Simulation summary

Crystal & Space group & Case & Method & Remark & Result & measured \\
\hline
Sn2Ge3Te5 & R3m & - & rVV10 & - & E_f -0.2 eV atom⁻¹ & - \\
K3NbSe2Te2 & Fmm2 & (110) surface, 8.1 Å film & HISS & - & calculated electronic band gap 2.6 eV & - \\
Al4 Cu1 Ru1 & P4/mmm, No. 123 & neutral aluminum antisite on the copper site (Al_Cu), 24-atom supercell at +0.75% equibiaxial strain parallel to (001), pure elements as reservoirs & LDA & doubtful: it includes the strain energy of another functional's geometry & E_f 0.7 eV & - \\
CdZn3S3Se & Cm & (010) surface, 3.9 Å film & N12-SX & - & E_vac − E_VBM 6.7 eV & - \\
NaGaPH & Cmc21 & - & PBEsol & - & volume 17 A^3/atom & - \\
Fe5Al8 & I-43m & Au substituting for Fe (12-fold site), 1 in 10 & PBEsol+DMFT & - & maximum long-time d-shell magnetic moment in the paramagnetic phase 1.521 μB; maximum instantaneous local moment of a d shell 2.145 μB & - \\
Au1 Nb1 Zr2(110) & P4/mmm, No. 123 & 9.7 Å thin film & PBEsol & - & work function 4.1 eV & - \\
Li2TeF6 & P-31m & - & PBEsol & - & elastic stiffness constant C13 41.95 GPa; elastic stiffness constant C33 96.28 GPa; elastic stiffness constant C44 41.91 GPa; Poisson's ratio (Hill) 0.263; polycrystalline P-wave velocity 4.880 km s⁻¹; speed of sound (shear waves, polycrystal) 2.767 km s⁻¹ & - \\
Hf1 S2 Sn1 Te2 & Cm, No. 8 & arsenic substituting for tellurium (As_Te) (site 3 of 3), on 1 of 12 sublattice sites & r²SCAN & - & substitution energy 1.1 eV & - \\
As2 Ba1 Sb1 & C2/m, No. 12 & - & r²SCAN & - & a 10.39 Å; length of lattice vector b 8.052 Å; unit-cell edge length c 6.294 Å & - \\
Mo1 Nb2 V1 & F-43m, No. 216 & neutral molybdenum antisite on the niobium site (Mo_Nb) (next to 4 Mo and 4 Nb), periodic cell with 32 atoms & mBEEF & - & density of electronic states g(E) within roughly 0.4 eV on either side of the Fermi level 1.129 states/eV per atom & - \\
Ca2 O7 Ru2 & I41/amd, No. 141 & - & rev-vdW-DF2 & - & density of electronic states g(E) within roughly 0.4 eV on either side of the Fermi level 0.647 states/eV per atom & - \\
Co3Se4 & I41/amd & Sb substituting for Se, 1 in 16 & SCAN+rVV10 & - & density of electronic states g(E) within roughly 0.4 eV on either side of the Fermi level 0.733 states/eV per atom & - \\
As4 Cd1 In4 Se1 & R3m, No. 160 & sulfur substituting for arsenic (S_As) (site 1 of 4), on 1 of 16 sublattice sites & HSE06 & - & calculated largest gap near E_F 0.371 eV; calculated occupied-unoccupied gap 0.000 eV & - \\
Ti4RuIr7Al4 & I41/amd & far pair & HSE06 & doubtful: it includes the strain energy of another functional's geometry & energy change ΔE on forming the pair from isolated defects 0.092 eV & - \\
C3 N6 Sc2 & C2/m, No. 12 & neutral oxygen interstitial (O_i), periodic cell with 33 atoms & HSE06 & - & calculated largest gap near E_F 3.195 eV; calculated occupied-unoccupied gap 3.195 eV & - \\
AgCd2GaSe4 & Cm & - & HSE03 & - & calculated direct gap E_g,dir 0.490 eV & AgCd2GaSe4 (Pmn21): band gap 1.7 eV (293 K, optical absorption edge) \\
Al2 Cu9 Sc1 & C2/m, No. 12 & neutral vacant aluminum site (Va_Al), 36-atom host supercell, chemical potentials taken from the elemental phases & r2SCAN+D3(BJ)-ATM & doubtful: it includes the strain energy of another functional's geometry & E_f 2.1 eV & - \\
Nb3Mo3AgAl & R3 & neutral Nb-on-Ag antisite, 32-atom cell & HSE06 & - & density of electronic states g(E) within roughly 0.4 eV on either side of the Fermi level 0.776 states/eV per atom & - \\
Cu2As2ClF9 & P1 & far pair & r2SCAN+D3(BJ) & not the ground state & net spin magnetization integrated over the cell 4 μB; largest local magnetic moment (spin contribution) 0.787 μB; energy change ΔE on forming the pair from isolated defects -0.105 eV & - \\
Hg1 Na1 Pb1 Sb1 & F-43m, No. 216 & bismuth substituting for antimony (Bi_Sb), on 1 of 8 sublattice sites & PET-OMAD-S (machine-learned potential) & - & substitution energy 0.0 eV & - \\
MnCo8 & I4/mmm & (001) surface, 6.9 Å film & r²SCAN & - & E_surf 2.4 J/m2 & - \\
cobalt phosphosulphide (CoPS) & Pmn21, No. 31 & (110) surface, 13.3 Å thin film & r2SCAN+rVV10 & - & E_surf 1.3 J/m2 & - \\
Ga4AlBN4Sb2 & Cm & - & MACE-MPA-0 (machine-learned potential) & - & E_f -0.1 eV atom⁻¹ & - \\
La3Ni2Ge2 & Immm & - & SevenNet-l3i5 (machine-learned potential) & without LO-TO splitting & highest-frequency Γ mode without LO–TO splitting 213 cm^-1 & - \\
Cr1 Ti1 V4 & C2/m, No. 12 & neutral carbon interstitial (C_i), 24-atom host supercell, chemical potentials taken from the elemental phases & PET-OMat-S (machine-learned potential) & doubtful & E_f -1.3 eV & - \\
Pt1 Te2 Ti6(10-10) & P-62m, No. 189 & 12.5 Å thin film & r²SCAN & - & E_surf 1.3 J/m2 & - \\
Ni5 Pd1(10-10) & P-62m, No. 189 & 7.5 Å thin film & MEAM (force field) & - & E_surf 1.9 J/m2 & - \\
Y2MnPt3Si4 & P-4m2 & neutral Pt vacancy (4-fold site), 30-atom cell & PBEsol+DMFT & - & maximum long-time d-shell magnetic moment in the paramagnetic phase 2.659 μB; maximum instantaneous local moment of a d shell 3.035 μB & - \\
FeCo2Ge2 & Pmma & - & HSE06 & doubtful & E_f -0.1 eV atom⁻¹ & - \\
ordered Sn2CdTe1.5S1.5 & Amm2, No. 38 & - & PBEsol & doubtful: the cell and its end members may not have kept one structure & E_mix (ref. Sn2CdS3 and Sn2CdTe3, both I4/mmm) 63.54 meV/atom & - \\
ordered Ca2AsBr0.25Cl0.25I0.5 & P2/m, No. 10 & - & PET-OMat-S (machine-learned potential) & - & bulk modulus B_0 30 GPa & - \\